At the GGA-PBEsol level, In4NAs2Bi (I-4, no. 82) shows a formation energy from the elements of 0.04 eV atom⁻¹.
At the GGA-PBEsol level, ZnMoN2 (P63mc, no. 186) shows a formation energy from the elements of -0.44 eV atom⁻¹.
According to PBEsol+D3(BJ), MgZn2Se2Te (P3m1, no. 156) (remark: doubtful: it includes the strain energy of another functional's geometry) has a formation energy from the elements of -0.59 eV atom⁻¹.
According to r2SCAN+D3(BJ), In2Al4Se3S3 (Cm, no. 8) has a formation energy from the elements of -0.84 eV atom⁻¹.
At the r2SCAN+D3(BJ)-ATM level, Sb2O2Te (I4/mmm, no. 139) shows a formation energy from the elements of -0.80 eV atom⁻¹.
At the HSE level, MgZrNi2 (Amm2) (remark: doubtful: it includes the strain energy of another functional's geometry) shows a formation energy from the elements of -0.24 eV atom⁻¹.
Experimentally, Ti2Cu3 (P4/nmm) has a formation enthalpy of -46.8 kJ/mol (calorimetry). According to WC, Ti2Cu3 (C2/m, no. 12) (remark: doubtful: it includes the strain energy of another functional's geometry) has a formation energy from the elements of -0.03 eV atom⁻¹.
At the r²SCAN level, HfNbC (Pmn21, no. 31) shows a formation energy from the elements of -0.67 eV atom⁻¹.
At the r²SCAN level, B4As3P (P-43m, no. 215) shows a formation energy from the elements of -0.19 eV atom⁻¹.
According to r²SCAN, Hf2SnS4TeSe (Cm, no. 8) (remark: doubtful: it includes the strain energy of another functional's geometry) has a formation energy from the elements of -1.20 eV atom⁻¹.
According to HSE, B3AlP2Sb2 (P3m1, no. 156) has a formation energy from the elements of 0.04 eV atom⁻¹.
According to RPA@r2SCAN, NaSnGaF6 (P312, no. 149) has a formation energy from the elements of -2.67 eV atom⁻¹.
According to TM, In6Sb3Te2Se (C2/m, no. 12) has a formation energy from the elements of -0.20 eV atom⁻¹.
At the TPSS level, MgNbRuIr (F-43m, no. 216) shows a formation energy from the elements of -0.41 eV atom⁻¹.
In experiments on Cu2In (η, P63/mmc), the formation enthalpy is -24 kJ/mol. At the GGA-PBEsol level, Cu2In (Fd-3m, no. 227) shows a formation energy from the elements of -0.03 eV atom⁻¹.
Experimentally, Ta2Al (P42/mnm) has a formation enthalpy of -0.118 eV/atom (298 K, Knudsen effusion mass spectrometry). According to r²SCAN, Ta2Al (I4/mmm) has a formation energy from the elements of -0.15 eV atom⁻¹.